Calculations on the alpha-NiS (11-20) surface (5.1 Å thick film) with GGA-PBE yield a work function of 4.94 eV.
With GGA-PBE, we obtain for the (010) surface of Mg2HgZnO4 (space group Amm2) (8.0 Å film) (remark: doubtful: the cells may differ in a second way, such as a distortion that only some of them made, so their differences needn't come from the stated change) a work function of 5.43 eV.
With GGA-PBE, we obtain for the CoPtGeSi (100) surface (space group Pmn2$_{1}$) (5.2 Å thick film) a work function of 4.71 eV.
With AM05, we obtain for a (010) film of NiSi (about 10 Å thick, with Co for the outermost Ni) a work function of 4.71 eV.
Calculations on a (001) film of Fe3Ni2 (about 13 Å thick ({100} on the underlying tetragonal axes), with Pd for the outermost Ni) with GGA-PBEsol yield a work function of 4.73 eV.
With GGA-PBEsol, we obtain for the GaBi (001) surface (space group P4/nmm) (4.7 Å thick film) a work function of 4.75 eV.
Calculations on the (100) surface of Ta2Ga3 (space group P4/m) (15.8 Å film) with GGA-PBEsol yield a work function of 4.05 eV.
Calculations on the (001) surface of tetragonal CsO2 (space group I4/mmm) (10.7 Å film) with r2SCAN meta-GGA yield a work function of 4.41 eV.
Calculations on the SnSi$_{3}$CGe$_{3}$ (010) surface (space group Cm) (5.7 Å thick film) with GGA-PBE yield a work function of 4.75 eV.
With GGA-PBE, we obtain for the BaAl$_{4}$ (100) surface (space group I4/mmm) (11.3 Å thick film) a work function of 3.46 eV.
Calculations on a sheet of HfSeTe (space group P3m1) (4 layers) with PBE+D3(BJ) (remark: doubtful) yield a work function of 4.85 eV.
Calculations on the (11-20) surface of CoAg (space group R-3m) (8.1 Å film) with GGA-PBE yield a work function of 4.13 eV.
Calculations on the CoCu (100) surface (space group C2/m) (16.2 Å thick film) with GGA-PBEsol yield a work function of 4.97 eV.
With r2SCAN meta-GGA, we obtain for the epsilon-AuSn$_{2}$ (100) surface (10.4 Å thick film) a work function of 4.37 eV.
Calculations on the (100) surface of WMoSi4 (space group Cmmm) (6.7 Å film) with DFT-LDA yield a work function of 4.50 eV.
Calculations on a sheet of NbS$_{2}$ (space group P6$_{3}$/mmc) (2L) with PBE+D3(BJ) yield a work function of 6.09 eV.
With GGA-PBE, we obtain for the rock-salt TaC (001) surface (11.1 Å thick film) a work function of 3.59 eV. When it is measured, the work function is 4.3 eV ((001) face, experiment quoted from Aizawa).
With PBE+D4, we obtain for the Ca$_{2}$GaSb (010) surface (space group Amm2) (9.2 Å thick film) a work function of 3.31 eV.
With DFT-LDA, we obtain for the (010) surface of PtPdSi2 (space group Pmn21) (11.1 Å film) a work function of 5.14 eV.
With r2SCAN meta-GGA, we obtain for a sheet of TaSn2S5Te (remark: doubtful) a work function of 5.51 eV.
With DFT-LDA, we obtain for a sheet of Janus PtSSe (space group P3m1) (5 layers) (remark: doubtful) a work function of 5.83 eV.
Calculations on the Ta$_{3}$WN$_{4}$ (100) surface (space group Imm2) (7.3 Å thick film) with r2SCAN meta-GGA yield a work function of 4.69 eV.
With DFT-LDA, we obtain for the MnCo$_{2}$ (0001) surface (space group P-3m1) (17.6 Å thick film) (remark: doubtful) a work function of 5.21 eV.
Calculations on a sheet of AlGa3P2Br2 with PBEsol+SOC yield a work function of 5.30 eV.